Simulation summary

According to rVV10, the (11-20) surface of UCu2As2 (P-3m1) (8.0 Å film) has a theoretical bandgap energy of 0.0 eV. At the PBEsol level, Ni2Cu4Al (R3m) shows a theoretical bandgap energy of 0.0 eV. At the PBEsol level, RbSr2BiO5 (Immm) shows a theoretical bandgap energy of 1.3 eV. At the HSE06 level, the (11-20) surface of YHfN2 (R-3m) (6.5 Å film) shows a theoretical bandgap energy of 0.0 eV. According to LDA, a 2D sheet of LaH2Cl (R-3m) (1-layer) has a theoretical bandgap energy of 2.0 eV. At the HSEsol level, AgSbF6 (Fm-3m) shows a theoretical bandgap energy of 3.3 eV. According to r2SCAN+rVV10, BaCoSi2 (Pmmn) has a theoretical bandgap energy of 0.0 eV. At the OFR2 level, the (001) surface of Nb2MoGe6 (C222) (6.7 Å film) shows a theoretical bandgap energy of 0.0 eV. At the DD-RSH-CAM level, CdGeP2 chalcopyrite shows a theoretical bandgap energy of 1.6 eV. Experiment gives CdGeP2 (I-42d) a band gap of 1.8 eV. At the r2SCAN+rVV10 level, Ti4C3O (R-3m) shows a theoretical bandgap energy of 0.0 eV. According to r2SCANh, RbCrSe2 (R3m) has a theoretical bandgap energy of 1.8 eV. At the WC level, Mg2CuAl (P4mm) shows a theoretical bandgap energy of 0.0 eV. At the PBEsol level, the (110) Sr2Nb2O7 surface (C2/m) (16.9 Å thick film) shows a theoretical bandgap energy of 3.8 eV. In the lab, Sr2Nb2O7 (Cmc21) shows an optical gap of 3.87 eV (at an unstated temperature, by diffuse reflectance, on a powder). At the HSE12s level, the (100) Mn2Sn3O8 surface (C2/m) (10.0 Å thick film) shows a theoretical bandgap energy of 3.0 eV. According to HSE06, Cu2HgGeTe4 (Pmn21) has a theoretical bandgap energy of 0.5 eV. At the HSE06 level, the (10-11) Ti2N surface (P-31m) (6.5 Å thick film) shows a theoretical bandgap energy of 0.0 eV. According to GAM, the (010) Sr2Pt2In surface (C2/c) (8.9 Å thick film) has a theoretical bandgap energy of 0.0 eV. At the LDA level, BaIrGaO6 (P312) shows a theoretical bandgap energy of 0.0 eV. At the LDA level, Ti2WCo3Al3 (Amm2) shows a theoretical bandgap energy of 0.0 eV. According to PBEsol, the (110) NbW2Mo4 surface (Fmmm) (3.9 Å thick film) has a theoretical bandgap energy of 0.0 eV. According to r2SCAN, NiAg2Ir4 (Cm) has a theoretical bandgap energy of 0.0 eV. According to WC, the (110) surface of RbCl2F (P4/mmm) (11.2 Å film) has a theoretical bandgap energy of 2.1 eV. According to HSE06, the (001) ScPdSi surface (Pnma) (11.2 Å thick film) has a theoretical bandgap energy of 0.0 eV. Experiment gives bulk ScPdSi (Pnma) a band gap of 0 eV (a metal, no gap). At the mBEEF level, LaGa2Si2 (P-3m1) shows a theoretical bandgap energy of 0.0 eV.